| Crystal | Space group | Case | expt. | Method | Remark | Result |
|---|---|---|---|---|---|---|
| manganese(II) orthovanadate (Mn3V2O8) | P-1, #2 | in the unit cell of Zn3V2O8 | - | DFT-PBEsol | doubtful: the gap is so narrow that the bands may be crossed or inverted | calculated band gap 0.1 eV |
| Al2ScPd3 | P4/mmm | - | - | optB88-vdW | doubtful: it includes the strain energy of another functional's geometry | heat of formation -0.9 eV per atom |
| ZnSiPAs | I212121, #24 | - | - | DFT-r2SCAN | - | mean atomic volume 20 A^3/atom |
| Sr2CrNbO6 | C2/m | at 4 GPa | - | DFT-r2SCAN | not the ground state | lowest optical phonon frequency at Γ (imaginary shown as negative) 40.38 cm-1 |
| WCrSi2C4 | P3m1, #156 | - | - | DFT-PBEsol | - | DOS near EF (about ±0.2 eV) 0.411 states/eV per atom; spin polarisation in the vicinity of the Fermi level 11.04 %; G_VRH 96.93 GPa; isotropic Young's modulus in the Voigt–Reuss–Hill (VRH) scheme 253.2 GPa; C11 377.5 GPa; C12 108.4 GPa |
| LaCuSi | P63/mmc, #194 | uniaxial [11-20] strain of -1.5% | unstrained LaCuSi (P63/mmc): volume = 21.41 Å³/atom (diffraction) | DFT-r2SCAN | - | mean atomic volume 21 A^3/atom |
| LiGaSbH | P3m1, #156 | - | - | DFT-HSE06 | - | calculated direct gap Eg,dir 2.085 eV |
| ordered Mo0.5W0.5N | P-6m2, #187 | - | - | DFT-HSE06 | - | calculated band gap 0.0 eV |
| KNaAl2Po3Te | C2, #5 | - | - | DFT (LDA) | - | electron band mass 0.26 m₀ |
| HgCd4Se5 | I-4 | - | - | PET-OMAD-S (machine-learned potential) | - | lowest optical phonon frequency at Γ (imaginary shown as negative) 34.46 cm-1 |
| MgSiS3 | R-3, #148 | - | - | evGW0@r2SCAN | - | calculated band gap 3.0 eV |
| YScGe2O7 | C2, #5 | - | - | DFT-PBEsol | - | calculated direct gap Eg,dir 4.048 eV |
| ordered Ga0.5Al0.5N | P4/mmm, #123 | uniaxially strained by +3% along [100], zero transverse strain | - | DFT-PBEsol | - | static k value 38 |
| ordered Hf2.5Zr0.5Rh2Cu | I4/mmm, #139 | - | - | vdW-DF-cx | doubtful: it includes the strain energy of another functional's geometry | heat of formation -0.6 eV per atom |
| Zr2N2Te | P63/mmc, #194 | - | - | rev-vdW-DF2 | - | DOS near EF (about ±0.2 eV) 0.116 states/eV per atom |
| Hf4NiAl | I422 | - | - | DFT (LDA) | - | mean atomic volume 18 A^3/atom |
| LaY2Sn | P4/mmm, #123 | - | - | r2SCAN+D3(BJ)-ATM | doubtful | average Fermi velocity 3.010 10⁵ m/s |
| Ba2IrO4 | I4/mmm | - | - | optB88-vdW | - | mean atomic volume 16 A^3/atom |
| SnReS4 | R3m | - | - | DFT (LDA) | - | DOS near EF (about ±0.2 eV) 0.393 states/eV per atom |
| Pb4STe3 | R3m | - | - | DFT-HSE06 | - | calculated band gap 1.0 eV |
| WAgPtNi | I-4m2, #119 | in the unit cell of WRhPtNi | - | r2SCAN+rVV10 | - | calculated band gap 0.0 eV |
| ordered Cd0.6Hg0.4Se0.2Te0.8 | I-4m2, #119 | - | - | PET-OMat-S+D3(BJ) (machine-learned potential) | without LO-TO splitting | highest optical phonon frequency at Γ 157 cm-1 |
| GaGeSi6 | R3, #146 | - | - | DFT-PBEsol | - | mass density 3.488 g/cm³; average nearest-neighbor distance 2.368 Å; a 9.588 Å; c 5.577 Å; average distance from the Ga site to its 5 nearest neighbors 2.570 Å |
| HfCoGe2Si2 | R3m, #160 | - | - | DFT-HSE06 | - | calculated band gap 0.0 eV |
| Sn3ZnSeTe3 | Amm2, #38 | - | - | DFT-r2SCAN | - | mass density 5.906 g/cm³; average nearest-neighbor distance 2.777 Å; a 4.371 Å; lattice parameter b 11.87 Å; c 9.573 Å; average distance from Sn to its 2 nearest neighbors 2.895 Å |
| In3Ga3As4Bi2 | P3m1 | - | - | vdW-DF-cx | - | mean atomic volume 29 A^3/atom |
| SrLi2GeS2Se2 | C2 | -1% biaxial strain in the (001) plane | - | DFT-HSE06 | - | calculated band gap 2.6 eV |
| MgHfAg4 | Cmmm, #65 | under 6 GPa | - | OFR2 | - | DOS near EF (about ±0.2 eV) 0.376 states/eV per atom |
| ordered BiSeI0.5Cl0.5 | Cm, #8 | - | - | DFT (LDA) | - | hole effective mass mh* harmonically averaged over directions 0.639 m₀; excess enthalpy over a mechanical mixture of P63mc BiSeI and P63mc BiSeCl 8.957 meV/atom |
| Li2GeMoN4 | I-4, #82 | - | - | DD-RSH-CAM | - | calculated direct gap Eg,dir 3.566 eV |
| aluminium diboride (AlB2) | P6/mmm, #191 | - | - | DFT-PBEsol | - | (ρλ)_c 6.727 10⁻¹⁶ Ω m² |
| AuAgCu2 | P4/mmm, #123 | - | - | DFT-PBEsol | without LO-TO splitting | highest optical phonon frequency at Γ 211 cm-1 |